With PET-OMat-S (machine-learned potential), we obtain for Nb$_{2}$Zr$_{2}$HfN$_{5}$ (space group Immm, no. 71) a volume of 12 Å³/atom.
With DFT (PBE), we obtain for Ni$_{5}$PtFe$_{2}$ (space group Pmmm, no. 47) (on the lattice of Fe2CoNi5) a density of states within about 0.2 eV of the Fermi level of 0.789 states/eV per atom, a spin polarisation near the Fermi level of -57.36 % and a largest spin moment on one atom of 2.889 μB.
With PET-OMat-S (machine-learned potential), we obtain for ordered Al$_{0.75}$In$_{0.25}$ (space group I4/mmm, no. 139) (-1% biaxial strain in the (001) plane) an energy relative to the unstrained cell of 0.971 meV/atom and a mean in-plane stress, positive in tension of -0.772 GPa.
Calculations on K2BaSnO4 (space group C2/m) (+1.2% biaxial strain in the (100) plane) with DFT (PBEsol) yield a volume of 17 Å³/atom.
With PBE0@PBE, we obtain for high quartz (SiO$_{2}$) (+1% uniaxial strain along [0001]) a computed smallest direct gap of 8.281 eV. Measurements on unstrained SiO2 (P42/mnm) find an optical gap of 8.75 eV (single crystal, 290 K, optical absorption threshold).
Calculations on LiAgSe (space group P4/mmm, no. 123) with WC yield a density of states within about 0.2 eV of the Fermi level of 0.180 states/eV per atom and a mean Fermi velocity of 4.932 10⁵ m/s.
Calculations on rock salt HgTe with PET-OMAD-S (machine-learned potential) yield a volume of 27 Å³/atom. Measurements on HgTe (F-43m) find a volume of 33.85 Å³/atom (diffraction).
With DFT (PBE), we obtain for Ti$_{2}$GaAgO$_{6}$ (space group P4/mmm, no. 123) a density of states within about 0.2 eV of the Fermi level of 0.259 states/eV per atom.
Calculations on Ti$_{2}$NiCoO$_{6}$ (space group R3, no. 146) (+3.6% uniaxial strain along [0001]) with HSE03 (remark: not the ground state) yield a computed band gap of 3.3 eV.
Calculations on In2O3 (space group Pbcn) with DFT (r2SCAN) (remark: doubtful) yield a hole mass (harmonic mean over directions) of 2.282 m_e.
Calculations on cubic perovskite TiPbO$_{3}$ with BLYP yield an energy relative to the R3m structure of 21.14 meV/atom.
Calculations on PbSi$_{4}$Ge$_{5}$ (space group I$\bar{4}$m2, no. 119) with DFT (PBEsol) (remark: doubtful: it includes the strain energy of another functional's geometry) yield a formation energy of 0.1 eV/atom.
Calculations on NiCuRu (space group I4mm, no. 107) with DFT (PBEsol) yield a formation energy of 0.2 eV/atom.
Calculations on MgN$_{2}$ (space group I4/mmm, no. 139) with RPBE yield a density of states within about 0.2 eV of the Fermi level of 0.557 states/eV per atom and a mean Fermi velocity of 3.904 10⁵ m/s.
Calculations on ordered Ge$_{0.5}$Si$_{0.5}$O$_{2}$ (space group I4$_{1}$md, no. 109) (+1.5% uniaxial strain along [001]) with DFT (PBEsol) yield a hole mass (harmonic mean over directions) of 1.219 m_e, an energy relative to the unstrained cell of 2.858 meV/atom and a uniaxial stress, positive in tension of 7.245 GPa.
With DFT (PBE), we obtain for AlSb (-2.4% biaxial strain in the (001) plane) a lowest optical phonon at the zone centre (negative if imaginary) of 311.9 cm⁻¹.
With optB88-vdW, we obtain for β-AlNi a Poisson's ratio (Hill average) of 0.303, a longitudinal speed of sound in a polycrystal of 6.569 km/s, a transverse speed of sound in a polycrystal of 3.492 km/s and an elastic Debye temperature of 503.6 K. As measured, it has a Poisson's ratio of 0.313 (polycrystal, 295 K).
Calculations on MoPtSe$_{3}$Te (space group P3m1, no. 156) with SCAN yield a density of states at the Fermi level of 0.417 states/eV per atom.
With PBE+D3(BJ), we obtain for AlAuCl$_{4}$ (space group C2/m, no. 12) (at 4 GPa) a longest distance from Al to its first shell of neighbours of 2.341 Å and a change in volume of -13.93 %.
With DFT (PBEsol), we obtain for In$_{4}$N$_{2}$PSb (space group Cm, no. 8) (+2% biaxial strain in the (001) plane) a density of states within about 0.2 eV of the Fermi level of 0.247 states/eV per atom, an energy relative to the unstrained cell of 4.582 meV/atom and a mean in-plane stress, positive in tension of 1.750 GPa.
With WC, we obtain for W2TeO9 (space group Cmmm) (+1.5% shear strain between [100] and [001]) a hole mass (harmonic mean over directions) of 1.768 m_e.
Calculations on L10 PtFe (space group P4/mmm, no. 123) with MS2 yield a net magnetic moment of 1.7 μB/atom. When PtFe (P4/mmm) is measured, the net moment is 1.7 μB/atom.
Calculations on Al$_{3}$PAs$_{2}$ (space group P3m1, no. 156) (at 2 GPa) with GW (G₀W₀@LDA) yield a computed smallest direct gap of 2.711 eV.
With revPBE, we obtain for a 2D sheet of In$_{2}$ZnS$_{4}$ (-1.2% biaxial strain in its plane) a computed band gap of 0.0 eV.
Calculations on Co (space group Fm-3m) with PBE+D2 yield a density of states within about 0.2 eV of the Fermi level of 1.117 states/eV per atom, a mean Fermi velocity of 3.888 10⁵ m/s, a spin polarisation near the Fermi level of -73.51 % and a largest spin moment on one atom of 1.737 μB. In the lab, Co (cubic close-packed (fcc), nanocrystalline, Fm-3m) shows an ordered moment of 1.8 μB (film, 21.6 nm, for Co, 300 K, SQUID magnetometry).
Calculations on a 2D sheet of BiSbS$_{3}$ with DFT (PBE) (remark: doubtful) yield an ionization energy of 6.1 eV.
Calculations on AlInHf$_{4}$C$_{2}$ (space group P$\bar{6}$m2, no. 187) with DFT (PBEsol) yield a formation energy of -0.8 eV/atom.
With DFT (PBEsol), we obtain for MgN$_{2}$O$_{6}$ (space group Pa$\bar{3}$, no. 205) (on the lattice of MnN2O6) a mean distance to the nearest neighbour of 1.348 Å and a mean distance from the Mg site to its 6 nearest neighbours of 2.108 Å.
With DFT (PBE), we obtain for ordered ZnSe$_{0.4}$Te$_{0.6}$ (space group I$\bar{4}$m2, no. 119) a formation energy of -0.5 eV/atom.
Calculations on Hf$_{4}$CN$_{3}$ (space group Cmmm, no. 65) with DFT (PBE) yield a formation energy of -1.7 eV/atom.
Calculations on Zr3Si3N8 (space group R3) with DFT (PBE) yield a hole mass (harmonic mean over directions) of 1.972 m_e.
With MACE-MPA-0 (machine-learned potential), we obtain for Sn$_{2}$Au$_{3}$Ni$_{3}$ (space group Pmm2, no. 25) a formation energy of 0.0 eV/atom.